Formula; Symmetry; Method; Remark; Result; observed
β′-LiNiO4P; -; r2SCAN+U; -; bulk modulus 134 GPa; LiNiO4P (Pnma): bulk modulus = 94 GPa (powder, synchrotron XRD in a diamond anvil cell to 39.7 GPa)
CaO6PbTi2; Amm2; r2SCAN+U; -; magnetic moment 0.00 μB per atom; -
(301) sillenite-type Bi12O20Si surface; -; DFT (r2SCAN); -; surface energy 0.58 J/m²; -
Ca12V7TcO32; P1; DFT (r2SCAN); the magnetic order is undecided; "largest atomic moment 0.88 μB; magnetisation 0.04 T; lead of parallel spins over the best other order 0.0 meV per magnetic atom"; -
BRh3Sn; P4/mbm; DFT (r2SCAN); -; "shear modulus 74 GPa; Young's modulus 198 GPa"; -
Al3Pt12Ta; P4/mmm; DFT (r2SCAN); -; volume 14.9 Å³ per atom; -
AlSbTeZn; P3m1; r2SCAN+rVV10; -; formation energy -0.37 eV per atom; -
(121) Ba2F5 surface; Ibam; r2SCAN+rVV10; -; surface energy 0.54 J/m²; -